First-principles data

| compound | symmetry | case | observed | theory | remark | result |
|---|---|---|---|---|---|---|
| Hf2CO | R-3m | - | - | PBE | - | cell volume per atom 12 Å³/atom |
| w-boron nitride | - | +3% (0001) biaxial strain | unstrained BN (hexagonal, P63/mmc): highest zone-centre phonon = 1370 cm⁻¹ (Lorentz oscillator parameters from literature infrared data) | r2SCAN | without LO-TO splitting | highest-frequency Γ mode without LO–TO splitting 1108 cm^-1 |
| BaMn₂SbBi | P3m1 | constrained to the CaMn₂SbBi lattice | - | optB88-vdW | - | mean density of states in a window of roughly ±0.2 eV centred on E_F 0.462 states/eV per atom; maximum site-projected spin moment 3.297 μB |
| HfZr₃O₈ (hafnium zirconium oxide) | Amm2 | +2.25% uniaxial deformation along [010] | - | CHGNet 0.3.0+D3(BJ) (machine-learned potential) | - | cell volume per atom 11 Å³/atom |
| PtNiGeSi | Pmn21 | +2.4% biaxial strain in the (001) plane, other dimensions held | - | PBEsol | - | average distance from each atom to its closest neighbor 2.429 Å; shortest Ni nearest-neighbour distance 2.398 Å; distance from Ni to its farthest first-shell neighbor 3.098 Å |
| 1T-hafnium(IV) sulfide | P3̄m1 | - | - | PBE0@PBE | - | calculated lowest direct bandgap 3.475 eV |
| InWO3 | Pm-3m | started as R-3c | - | PBE | - | cell volume per atom 13 Å³/atom |
| KLaHf2O6 | P4/mmm | - | - | r2SCAN | - | formation enthalpy -3.5 eV/atom |
| Ti-Ta-Co compound Ti₃TaCo₁₂ | R3̄m | - | - | LDA | - | formation enthalpy -0.3 eV/atom |
| Ti-W-Rh compound TiWRh₂ | P4/mmm | - | - | WC | - | cell volume per atom 15 Å³/atom |
| manganese thiophosphate (MnPS₃) | C2/m | +0.75% uniaxial deformation along [010] | - | rev-vdW-DF2 | - | cell volume per atom 20 Å³/atom |
| NiPd₃Ge₂Si₂ | Pm | uniaxial strain ∥ [100]: +1.5%, transverse dimensions constant | - | PBE | - | mean density of states in a window of roughly ±0.2 eV centred on E_F 0.323 states/eV per atom; strain energy 2.285 meV/atom; uniaxial stress σ (positive in tension) 3.078 GPa |
| TaMoSe₄ (tantalum molybdenum selenide) | - | 2D sheet | - | PBEsol | - | mean density of states in a window of roughly ±0.2 eV centred on E_F 0.601 states/eV per atom |
| CuAu-ordered InGaP2 | P-4m2 | - | Ga0.5In0.5P (alloy, F-43m): band gap = 1.9 eV (298 K, direct, random alloy (disordered Ga/In)) | GW (G0W0 from PBE) | - | calculated lowest direct bandgap 1.335 eV |
| cubic barium lead oxide | Pm3̄m | - | - | PBEsol | doubtful | mean density of states in a window of roughly ±0.2 eV centred on E_F 0.123 states/eV per atom |
| MgSn₃Cd₂O₆ (magnesium tin cadmium oxide) | P4mm | at p = 1.5 GPa | - | PBE+D3(BJ) | - | volumetric change -4.286 % |
| LiBiCl6 | R-3 | +2% uniaxial strain along [0001] | - | PET-OMat-S (machine-learned potential) | - | wavenumber of the lowest-lying optical phonon at the Brillouin zone centre (negative if imaginary) -25.76 cm^-1 |
| Co-Ni-Cu compound Co₃Ni₄Cu₃ | P3m1 | -3% (0001) biaxial strain | - | EAM (force field) | - | cell volume per atom 11 Å³/atom |
| AlGa₂As₂Sb | I4̄m2 | +1% (001) biaxial strain | - | PBEsol+D3(BJ) | without LO-TO splitting | highest-frequency Γ mode without LO–TO splitting 360 cm^-1 |
| C54 TiSi2 | Fddd | +1.5% biaxial strain in the (001) plane | unstrained TiSi2 (Fddd): volume = 14.14 Å³/atom (diffraction) | SevenNet-l3i5 (machine-learned potential) | - | cell volume per atom 14 Å³/atom |
| CdHg4Te5 | I-4m2 | - | Hg0.8Cd0.2Te (alloy, F-43m): highest zone-centre phonon = 154.2 cm⁻¹ (film, 30 K, far-infrared reflectivity) | Stillinger-Weber (force field) | without LO-TO splitting | highest-frequency Γ mode without LO–TO splitting 193 cm^-1 |
| Hf₄ZrN₅ (hafnium zirconium nitride) | I4/mmm | - | - | PBE | - | cell volume per atom 12 Å³/atom |
| hafnium titanate (HfTiO₄) | P2₁2₁2 | -1% (001) biaxial strain | - | PBE | doubtful | effective mass of electrons 4.52 m_0 |
| Ni₄GeSi₃ | R3 | - | - | LDA (VWN) | - | mean density of states in a window of roughly ±0.2 eV centred on E_F 0.357 states/eV per atom |
| Mn-Ni-Zn-Al compound Mn₂NiZnAl₄ | Pmmm | -3% (001) biaxial strain | - | PBE | - | cell volume per atom 13 Å³/atom |
| CuCdGaO3 | P3m1 | at 8 GPa | - | AM05+U | - | mean density of states in a window of roughly ±0.2 eV centred on E_F 0.315 states/eV per atom |
| Ru₄SnSi₃ (ruthenium tin silicide) | R3 | - | - | r2SCAN | - | D_calc 8.887 g/cc; average distance from each atom to its closest neighbor 2.438 Å; lattice constant a 6.748 Å; cell length c 8.632 Å; average Sn-site bond length (13 nearest neighbors) 2.819 Å |
| Al₂PAs | R3m | at p = 2 GPa | - | HSE06 | - | calculated energy band gap 2.1 eV |
| NbPtSe4 | P21/m | - | - | LDA | - | formation enthalpy -0.6 eV/atom |
| hexagonal close-packed elemental tantalum | - | - | Ta (P-421m): volume = 18.44 Å³/atom (295 K, diffraction) | EAM (force field) | doubtful: it relaxed to a cell whose proportions differ from the given one's by over 8% | cell volume per atom 19 Å³/atom |
| willemite-II Si3N4 | I-43d | -0.5% biaxial strain in the (111) plane | unstrained Si3N4 (amorphous): band gap = 5.0 eV (stoichiometric) | HSE06@PBE | - | calculated energy band gap 5.5 eV |
| B11 AgTi | - | +1.5% (001) biaxial strain | - | PW91 | doubtful | mean Fermi speed 2.903 10⁵ m/s |